DFT results

tetragonal molybdenum monoboride (I41/amd, #141); r2SCAN meta-GGA; formation energy: -0.53 eV/atom; vs experiment: formation enthalpy -104 kJ/mol (at 298 K)
SrY2Se3 (P-3m1); r2SCAN meta-GGA; formation energy: -2.12 eV/atom